Simulation summary

[HSE06] Sc2Ge2S5 (No. 164): calculated smallest direct gap = 1.370 eV
[PBEsol] ordered InGaMg0.5Cd0.5O4 (No. 8): energy of formation = -1.84 eV/atom
[PBE0@PBE] BaNCSCl(010) surface (No. 11), t_film = 9.1 Å: calculated smallest direct gap = 6.021 eV
[HSE06@PBE] ordered LiTa0.5Nb0.5O3(11-20) surface (No. 148), t_film = 10.4 Å: ionization energy = 8.02 eV
[HSE03] In3P2As(100) surface (No. 119), t_film = 8.5 Å: calculated band gap = 1.53 eV
[PBE+D3(BJ)] GaTe (R3m), sheet, 3 layers: mean distance to the nearest neighbour = 2.564 Å, height between the outermost atoms = 21.59 Å, mean spacing of the layers = 8.291 Å
[r²SCAN] AgScGe (No. 157), Al_Ge defect (next to 6 Ag and 3 Sc), 1 out of 18: lattice constant a = 6.894 Å, lattice constant c = 4.021 Å, mean distance from the doped site to its 9 nearest neighbours = 2.720 Å, change in volume per atom = 0.056 %
[PBE] TaC (tantalum(IV) carbide), (001) film, about 9 Å thick, with niobium in place of the outermost tantalum: density of states within about 0.2 eV of the Fermi level = 0.411 states/eV per atom
[rVV10] WSnS2TeSe (No. 156), neutral Te_Sn defect, calculated in a cell of 24 atoms: mean outward shift of the defect site's first shell of neighbours = 0.114 Å, largest shift of a host atom = 0.350 Å
[r²SCAN] SnZrS2Se2 (No. 6) (remark: doubtful: it includes the strain energy of another functional's geometry): energy of formation = -1.03 eV/atom
[HSE06] Sc2GaN3 (I4/mmm), (001) surface, 19.7 Å film: ionization energy = 4.12 eV
[SevenNet-l3i5 (machine-learned potential)] GaInCdSe4 (No. 82): elastic constant C44 = 21.20 GPa, highest zone-centre vibration of the computed cell = 234.2 cm⁻¹, energy of mixing from CdGa2Se4 and CdIn2Se4 in the I-4 structure = -0.565 meV/atom, Poisson's ratio (Hill average) = 0.278, longitudinal speed of sound in a polycrystal = 3.148 km/s, transverse speed of sound in a polycrystal = 1.746 km/s
[r²SCAN] GaIn2PAs2(11-20) surface (No. 156), t_film = 8.4 Å: electron affinity = 3.96 eV
[PBEsol] Bi2P2Te2S (P2/m): mean distance from Te to its 3 nearest neighbours = 2.823 Å, mean distance from S to its 3 nearest neighbours = 2.445 Å
[PBE] ZnTe (zinc telluride), (110) surface, t_film = 6.6 Å: ionization energy = 5.25 eV; vs experiment: ionisation energy 5.76 eV ((110) face)
[PBE] BC8 elemental silicon(001) surface, H-capped slab of thickness 6.7 Å: ionization energy = 4.39 eV
[SCAN] β-moly disilicide(0001) surface, t_film = 4.4 Å: work function = 4.22 eV; vs experiment: MoSi2 (I4/mmm): work function 4.5 eV (approximate mid-value of reported values)
[PBE] HgPt2Fe(110) surface (No. 123), t_film = 4.1 Å: mean distance to the nearest neighbour = 2.667 Å, distance between the film's outermost nuclei = 2.583 Å, shortest distance between two atoms = 2.542 Å
[rigid-ion Morse (force field)] Zn2SiO4 (zinc orthosilicate) (No. 55), (010) surface, t_film = 4.7 Å: surface energy = 1.73 J/m2
[PBEsol] TiAl (Pmmm), Cd substituting for Al (next to 7 Al and 5 Ti), 1 in 12: density of states within about 0.4 eV of the Fermi level = 0.970 states/eV per atom
[PBEsol] sinoite (disilicon dinitride oxide), Ga_Si defect, Ga doping level: 12.5% (remark: doubtful: the moment doesn't fit the electron count, so bands are partly filled on this k-mesh): calculated widest gap near the Fermi level = 4.463 eV, calculated gap between filled and empty levels = 0.000 eV
[PET-OMat-S (machine-learned potential)] ordered Ni2Ge0.25Si0.75 (No. 6): energy of formation = -0.48 eV/atom
[PBE] Pb2AlTaO6 (P4/mmm), Nb substituting for Ta, 1 in 4 (remark: doubtful): substitution energy = 0.60 eV
[SCAN] CoSi2 (cobalt disilicide) (No. 139), Sn_Si defect, -1.2% (001) epitaxial strain, dopant fraction 1/16: density of states within about 0.4 eV of the Fermi level = 0.342 states/eV per atom